DFT results

Calculations on monoclinic ZnCdSn₃O₈ (Cm) (under uniaxial strain of +1% in the [010] direction) with HSE06 yield a theoretical minimum vertical band gap of 2.976 eV.

In experiments on ZnGa2Se4 (I-4), the band gap is 2.2 eV (defect chalcopyrite, 298 K, approximate). With PBEsol, we obtain for defect chalcopyrite zinc selenogallate a theoretical minimum vertical band gap of 1.452 eV.

Measurements on LiGaSe2 (I-42d) find a band gap of 3.3 eV (powder, diffuse reflectance). Calculations on chalcopyrite lithium selenogallate with RS-DDH yield a theoretical minimum vertical band gap of 3.466 eV.

With HSE06, we obtain for orthorhombic Mg₃CdO₄ (Cmmm) (pressure: 10 GPa) a theoretical minimum vertical band gap of 4.479 eV.

Calculations on cubic Ca₂CdH₆ (Fm3̄m) with HSE06 yield a theoretical minimum vertical band gap of 1.303 eV.

With PBE0, we obtain for Ga7N2P2As3 (R3m) (remark: doubtful: the k-points may have missed a band edge, or a crossing of bands) a theoretical minimum vertical band gap of 0.458 eV.

In the lab, unstrained AlP (F-43m) shows a smallest direct gap of 3.56 eV (300 K). With r2SCAN0, we obtain for zinc-blende aluminum monophosphide (+3% equibiaxial strain in (111)) a theoretical minimum vertical band gap of 4.468 eV.

With HSE06, we obtain for tetragonal NaMg₂AlTe₄ (I4̄2m) a theoretical minimum vertical band gap of 3.051 eV.